crystal & space group & functional & result & experiment \\
\hline
Pb2MgTeO6 & Fm-3m, cubic & HSE06 & calculated minimum direct band gap 4.22 eV & - \\
Cu4Mn5F18 & P2_1/c, monoclinic & r²SCAN & calculated minimum direct band gap 0.38 eV & - \\
KNOF2 & Pnma, orthorhombic & HSE06 & calculated minimum direct band gap 5.15 eV & - \\
TlCuP2S6 & R3 & HSE06 & calculated minimum direct band gap 1.60 eV & - \\
PbTi2SnO6 & Pmm2, orthorhombic & PBEsol & calculated minimum direct band gap 1.29 eV & - \\
Hg2Pd2Se3S & P1, triclinic & HSE06 & calculated minimum direct band gap 1.86 eV & - \\
YAcPtS3 & Cmcm, orthorhombic & HSE06 & calculated minimum direct band gap 1.42 eV & - \\
Ti4O5 & I4/m, tetragonal & r2SCAN+U & calculated minimum direct band gap 1.04 eV & - \\
KMgInSb2 & I-4m2 & HSE06 & calculated minimum direct band gap 0.63 eV & - \\
FeAlO3 & R32, rhombohedral & r2SCAN+U & calculated minimum direct band gap 2.40 eV & - \\
CaAlGeH & R-3m, rhombohedral & HSE06 & calculated minimum direct band gap 1.26 eV & - \\
WMo3Se4I4 & R3m & HSE06 & calculated minimum direct band gap 1.90 eV & - \\
TlFe(SeO4)2 & P-3, trigonal & HSE06 & calculated minimum direct band gap 3.39 eV & - \\
Lu2HgTe4 & P2/m, monoclinic & r2SCAN+rVV10 & calculated minimum direct band gap 0.26 eV & - \\
Na2LiAlF6 & Fm-3m, cubic & r2SCAN0 & calculated minimum direct band gap 10.62 eV; density 3.13 g/cm^3; E_compound − E_competing phases 28 meV/atom & - \\
Th2Re2O11 & I4/mmm, tetragonal & r²SCAN & calculated minimum direct band gap 1.49 eV & - \\
CuSiO3 & Pmma, orthorhombic & r²SCAN & calculated minimum direct band gap 2.16 eV & CuSiO3 (dehydrated dioptase, R-3): band gap 3.52 eV (powder, 300 K, UV-VIS reflectance) \\
LiCu2O2 & Pnma & r²SCAN & calculated minimum direct band gap 1.02 eV & - \\
LaWN3 & C2/m & HSE06 & calculated minimum direct band gap 3.06 eV & LaWN3 (R3c): smallest direct gap 2.2 eV (powder) \\
RbBiHf2O6 & Pmc2_1, orthorhombic & HSE06 & calculated minimum direct band gap 5.46 eV & - \\
MnFeO3 & C2, monoclinic & r2SCAN+U & calculated minimum direct band gap 1.24 eV & - \\
Mg3BiSb & P3m1, trigonal & HSE06+D3 & calculated minimum direct band gap 1.26 eV; density 5.31 g/cm^3; E_compound − E_competing phases 2 meV/atom & - \\
RbSrLaI6 & P312, trigonal & HSE06 & calculated minimum direct band gap 3.87 eV & - \\
PdS6Br2 & P-1, triclinic & HSE06 & calculated minimum direct band gap 2.02 eV & - \\
MgZn2N2 & P-3m1, trigonal & HSE06 & calculated minimum direct band gap 1.45 eV; density 5.56 g/cm^3 & - \\
spinel CdAl2O4 & Fd-3m & r2SCAN+rVV10 & calculated minimum direct band gap 3.40 eV & - \\
NaZnAlN2 & P2/m & r2SCANh & calculated minimum direct band gap 2.63 eV; density 4.05 g/cm^3; E_compound − E_competing phases -13 meV/atom & - \\
Mg3TeSe2 & Imm2, orthorhombic & HSEsol & calculated minimum direct band gap 2.93 eV; density 3.53 g/cm^3; E_compound − E_competing phases 31 meV/atom & - \\
KCoIO6 & P312, trigonal & r2SCAN+U & calculated minimum direct band gap 1.80 eV & - \\
CoNbBr6 & P1, triclinic & r2SCAN+U+rVV10 & calculated minimum direct band gap 0.57 eV & - \\
TlAgSe & Pnma, orthorhombic & HSE06 & calculated minimum direct band gap 1.20 eV & - \\
CsBiF6 & R-3, rhombohedral & HSE06 & calculated minimum direct band gap 5.57 eV & - \\